DFT results

Ru2PdAl3 (Cmmm) was studied in GGA-PBEsol, where its electron-phonon resistivity at 300 K equals 4.6 micro-ohm cm. In6P5As (C222, orthorhombic) was studied in GGA-PBEsol, where its CBM effective mass equals 0.03 mₑ. TaNbWCu (P4mm, tetragonal) was studied in optB88-vdW, where its DOS within ~0.2 eV of EF equals 0.882 states/eV per atom and its average band velocity magnitude at EF equals 3.189 10⁵ m/s. Within SG4, SnPtO4 (I41md, tetragonal) is found to have a cell volume per atom of 11.5 Å3/atom. Within r²SCAN, VNb5N3 (Cm) is found to have a DOS within ~0.2 eV of EF of 0.422 states/eV per atom. Mn2CoSn (F-43m, cubic) (-1% (111) biaxial strain) was studied in r²SCAN, where its cell parameter a equals 6.179 angstrom, its density ρ equals 8.098 g/cm3, its mean distance to the closest neighbouring atom equals 2.660 angstrom, its d_min(Sn–first shell) equals 2.667 angstrom, its longest Sn bond length in the first coordination shell equals 2.700 angstrom and its lattice strain perpendicular to the (111) planes equals 0.769 %. As measured, unstrained Mn2CoSn (F-43m) has a = 6.059 Å (polycrystal, powder XRD). La2InAl (P4/mmm, tetragonal) was studied in GGA-PBEsol, where its incompressibility equals 54 GPa. Within DFT-LDA, In3Al2Sb3As2 (R3m, rhombohedral) (at 1.5 GPa) is found to have a DOS within ~0.2 eV of EF of 0.032 states/eV per atom. Within TM, HfTiMoPd (P4mm, tetragonal) is found to have a cell volume per atom of 16.7 Å3/atom. Within r²SCAN, AlSb (P42/mnm, tetragonal) (under uniaxial strain of -1.5% in the [110] direction) is found to have a cell parameter a of 7.496 angstrom, a c-axis lattice parameter of 4.399 angstrom, a density ρ of 3.999 g/cm3, a mean distance to the closest neighbouring atom of 2.660 angstrom, a d_min(Al–first shell) of 2.657 angstrom and a longest Al bond length in the first coordination shell of 2.692 angstrom. In experiments on unstrained AlSb (cubic, F-43m), the density is 4.26 g/cm³ (298 K). C2F6S (P21/m, monoclinic) (at 2 GPa) was studied in rVV10 (remark: without LO-TO splitting), where its top zone-centre optical mode equals 1766 1/cm. Pt8SnGe (C2/m) was studied in rVV10, where its DOS within ~0.2 eV of EF equals 0.528 states/eV per atom. Cs2CaS2O8 (R-3m, rhombohedral) was studied in HSE, where its calculated minimum direct energy gap equals 7.421 eV. Within GGA-PBEsol, Zr4B2SnGe (P-6m2, hexagonal) (remark: without LO-TO splitting) is found to have a top zone-centre optical mode of 562 1/cm. Within r2SCAN+D3(BJ), WMoS4 (Cm, monoclinic) is found to have a highest phonon frequency at q = 0 for the cell used in the calculation of 459.7 1/cm. Within PET-OMAD-S (machine-learned potential), Ti2Nb2CN3 (P4mm, tetragonal) is found to have an incompressibility of 279 GPa. Within GGA-PBEsol, Pd4SiGe (Imma, orthorhombic) is found to have a cell volume per atom of 14.7 Å3/atom. Ba4ZnAl (P4/mmm, tetragonal) was studied in PET-OMat-S (machine-learned potential) (remark: without LO-TO splitting), where its top zone-centre optical mode equals 163 1/cm. Within PBEsol+D3, MgHgZn2Te4 (P-4m2, tetragonal) is found to have a θD^el of 168.4 K. Within HSE, MnAl2 (P4/mmm, tetragonal) is found to have a net magnetic moment μ of 1.00 μB per atom. β-HgI2 (at 1 GPa) was studied in DFT-LDA, where its calculated minimum direct energy gap equals 1.851 eV. In experiments on HgI2 (P42/nmc) at ambient pressure, the band gap is 2.13 eV (300 K). CsNiH (Cmcm, orthorhombic) (at the lattice parameters of FrNiH) was studied in GGA-PBEsol (remark: without LO-TO splitting), where its top zone-centre optical mode equals 1475 1/cm. Within DD-RSH-CAM, BeZnSTe (R3m, rhombohedral) (under uniaxial strain of -0.8% in the [0001] direction) is found to have a calculated minimum direct energy gap of 1.967 eV. Within PET-OMAD-S (machine-learned potential), In4As3Bi (P-43m) is found to have a polycrystalline shear modulus in the Voigt-Reuss-Hill approximation of 19.79 GPa, an E_VRH of 51.96 GPa, a stiffness matrix element C11 of 63.54 GPa, a stiffness matrix element C12 of 37.52 GPa, a stiffness matrix element C44 of 26.22 GPa and a Poisson's ratio (Voigt–Reuss–Hill average) of 0.312.